When SiGe (Ama2, #40) (+1.6% [100] uniaxial strain) is calculated with Tersoff (force field), the strain energy per atom is 2.427 meV atom⁻¹ and the uniaxial stress (tension positive) is 2.296 GPa. We ran r2SCAN on TaNbN$_{2}$ (C2/m, #12) (at 6 GPa) and found that its first-shell Ta bond distance (max.) is 2.236 Å and its volume change is -1.814 %. When Na$_{2}$HgI$_{4}$ (I$\bar{4}$, #82) (-2% isotropic strain within the (001) plane) is calculated with PET-OMat-S (machine-learned potential), the strain energy per atom is 0.972 meV atom⁻¹ and the mean in-plane stress (negative in compression) is -0.173 GPa. We ran PET-MAD-S 1.6 (machine-learned potential) on KScF$_{4}$ (potassium tetrafluoroscandate) (I$\bar{4}$m2, #119) and found that its cell volume per atom is 16.1 Å3/atom. As measured, KScF4 (C2/m) has a volume of 16.71 Å³/atom (293 K, diffraction). We ran MACE-MPA-0 (machine-learned potential) on TiSiC$_{2}$ (P6$_{3}$mc, #186) and found that its bulk modulus K is 167 GPa. When B8 beryllium selenide is calculated with HSE06, the computed minimum direct energy gap is 3.336 eV. Measurements on BeSe (zincblende, F-43m) find a smallest direct gap of 5.5 eV (direct gap at zone centre). We ran GFN1-xTB (tight binding) on Ag$_{2}$I$_{3}$ (R$\bar{3}$c, #167) (at 3 GPa) and found that its density of states N(E) averaged over approximately E$_{F}$ ± 0.2 eV is 0.872 states/eV per atom. We ran r2SCAN on WMoC$_{2}$ (Pmm2, #25) (-1.6% [010] uniaxial strain) and found that its density of states N(E) averaged over approximately E$_{F}$ ± 0.2 eV is 0.165 states/eV per atom, its Fermi velocity averaged over the Fermi surface is 5.357 10⁵ m/s, its strain energy per atom is 5.041 meV atom⁻¹ and its uniaxial stress (tension positive) is -9.775 GPa. We ran PET-OMAD-S (machine-learned potential) on ScIn3Al2N6 (P3m1) and found that its bulk modulus K is 151 GPa. We ran PBEsol on HfTiO$_{4}$ (hafnium titanate) (P$\bar{4}$m2, #115) (at 12 GPa) (remark: doubtful) and found that its m$_{h}$* (harmonic average over directions) is 1.378 m₀. We ran optB88-vdW on Mn$_{3}$O$_{4}$ (manganese(II,III) oxide) (Fdd2, #43) (uniaxial [001] strain of -2.4%, laterally clamped) and found that its largest single-site spin moment (m$_{max}$) is 4.123 μ_B. Measurements on unstrained Mn3O4 (hausmannite, I41/amd) find an ordered moment of 3.25 μB (for Mn, 4.7 K, octahedral B' site). When Ta$_{2}$Zr$_{3}$Al (R32, #155) is calculated with PET-OMat-S (machine-learned potential), the lowest optical-branch frequency at the BZ center (negative for an imaginary mode) is 39.29 cm^-1. When cubic calcium stannate is calculated with optB88-vdW, the Hill-averaged shear modulus G$_{H}$ is 85.36 GPa, the E$_{Hill}$ is 212.7 GPa, the single-crystal elastic constant C11 is 278.6 GPa, the single-crystal elastic constant C12 is 70.08 GPa and the single-crystal elastic constant C44 is 74.66 GPa. When CaSnO3 (Pnma) is measured, the shear modulus is 88 GPa (powder, ultrasonic interferometry). We ran PBE on Tl$_{2}$SnCl$_{6}$ (thallium hexachlorostannate) (Fm$\bar{3}$m, #225) (remark: doubtful) and found that its m$_{h}$* (harmonic average over directions) is 1.820 m₀. When In$_{5}$P$_{3}$As$_{2}$ (I$\bar{4}$m2, #119) is calculated with PBEsol, the bulk modulus K is 62 GPa. When GeTiO$_{2}$Te (I4mm, #107) is calculated with MACE-MPA-0 (machine-learned potential) (remark: doubtful: it relaxed to a cell whose proportions differ from the given one's by over 8%), the lowest optical-branch frequency at the BZ center (negative for an imaginary mode) is 48.95 cm^-1. When GaAlNAs (R3m, #160) (same cell size and shape as GaAlNSb) is calculated with r2SCAN+rVV10 (remark: doubtful), the Fermi velocity averaged over the Fermi surface is 8.414 10⁵ m/s. We ran r2SCAN on ZrIr$_{2}$ (Fd$\bar{3}$m, #227) and found that its lowest optical-branch frequency at the BZ center (negative for an imaginary mode) is -86.07 cm^-1. We ran PBEsol on Al4AsSb3 (I-42m) (+2.4% biaxial strain in the (001) plane) and found that its lowest optical-branch frequency at the BZ center (negative for an imaginary mode) is 69.19 cm^-1. When 4H-SiC (P63mc) (+2.25% biaxial strain in the (0001) plane) is calculated with MEAM (force field), the lowest optical-branch frequency at the BZ center (negative for an imaginary mode) is 91.52 cm^-1. When AlB2-type yttrium disilicide (+2% isotropic strain within the (0001) plane) is calculated with rSCAN, the cell volume per atom is 19.5 Å3/atom. When unstrained YSi2 (P6/mmm) is measured, the volume is 17.53 Å³/atom (diffraction). When RuCo$_{5}$ (P$\bar{3}$m1, #164) (-1.2% isotropic strain within the (0001) plane) is calculated with PBE, the density of states N(E) averaged over approximately E$_{F}$ ± 0.4 eV is 1.044 states/eV per atom, the spin polarization ratio near the Fermi energy is -42.87 %, the largest single-site spin moment (m$_{max}$) is 1.660 μ_B, the strain energy per atom is 5.185 meV atom⁻¹ and the mean in-plane stress (negative in compression) is -5.729 GPa. We ran LDA on ZrSe$_{3}$ (zirconium triselenide) (P2$_{1}$/m, #11) and found that its density of states N(E) averaged over approximately E$_{F}$ ± 0.2 eV is 0.188 states/eV per atom. When BaPbSn$_{2}$O$_{6}$ (I$\bar{4}$2m, #121) is calculated with SevenNet-0 (machine-learned potential), the cell volume per atom is 14.4 Å3/atom. We ran PET-MAD-S 1.6 (machine-learned potential) on TaV$_{3}$Si$_{3}$Ge (Pm, #6) (remark: doubtful: it relaxed to a cell whose proportions differ from the given one's by over 8%; without LO-TO splitting) and found that its top zone-centre optical mode is 424 cm^-1. We ran MS2 on a 2D sheet of SnGeO$_{2}$ and found that its electron affinity χ is 4.06 eV. We ran WC on ScInN$_{2}$ (R$\bar{3}$m, #166) (+2.4% isotropic strain within the (0001) plane) and found that its strain energy per atom is 17.75 meV atom⁻¹ and its mean in-plane stress (negative in compression) is 9.480 GPa. When SrCaTi$_{2}$O$_{6}$ (P4/mmm, #123) is calculated with LDA (remark: doubtful: it includes the strain energy of another functional's geometry), the formation enthalpy is -3.62 eV atom⁻¹. We ran r2SCAN on zinc-blende SnGe and found that its longitudinal acoustic velocity (polycrystalline average) is 4.325 km/s, its aggregate shear-wave velocity V$_{S}$ is 2.559 km/s and its elastic Debye temperature θ$_{D}$ is 275.5 K. When NiAgCu4 (Pm) is calculated with LDA (remark: doubtful: it includes the strain energy of another functional's geometry), the formation enthalpy is 0.08 eV atom⁻¹. When Li$_{4}$GeCS$_{6}$ (Cm, #8) is calculated with RPBE, the cell volume per atom is 21.8 Å3/atom. We ran MACE-MPA-0 (machine-learned potential) on Pb2HfTiO6 (Fm-3m) (-1% biaxial strain in the (001) plane) and found that its strain energy per atom is 2.767 meV atom⁻¹ and its mean in-plane stress (negative in compression) is -3.362 GPa.